Calculated properties

| Compound | Space group | Case | experiment | Theory | Computed band-gap energy [eV] |
|---|---|---|---|---|---|
| tetragonal CuBaSeF | #129 | - | band gap = 3.0 eV (optical measurement) | r2SCAN | 1.7 |
| hexagonal Al₃RhIr₂Zr₃ | #189 | - | - | LDA | 0.0 |
| rock salt SnTe | #225 | +3% uniaxial strain along [110], other dimensions held | unstrained SnTe (rock-salt, Fm-3m): band gap = 0.3 eV (0 K, direct) | HISS+SOC | 0.0 |
| ferroelectric LiNbO3 | R3c | +2.4% uniaxial strain along [0001] | unstrained LiNbO3 (R3c): optical gap = 3.7 eV (298 K) | PBEsol | 3.5 |
| orthorhombic Li₂SiS₃ | #44 | - | - | HSE06 | 2.7 |
| tetragonal InHg₂AgS₄ | #121 | - | - | M06 | 1.5 |
| orthorhombic VLuO₄ | #63 | - | VLuO4 (I41/amd): band gap = 3.8 eV (single crystal) | MVS | 3.7 |
| tetragonal AlInTi₂C | #123 | - | - | PBEsol+DMFT | 0.0 |
| SrMgZnGa2 | I-4m2 | - | - | v2-sregTM | 0.0 |
| orthorhombic Y₂O₃ | #60 | at 20 GPa | Y2O3 (Ia-3) at ambient pressure: band gap = 5.6 eV (approximate) | HSE06 | 6.1 |
| SiGe | Amm2 | - | Si0.5Ge0.5 (alloy, amorphous): optical gap = 1.45 eV (film, hydrogenated a-Si,Ge:H, about 50 at.% Ge, glow discharge, Tauc plot) | TASK | 0.9 |
| gittinsite (ZrCaSi₂O₇) | - | - | - | r2SCAN+D3(BJ) | 5.4 |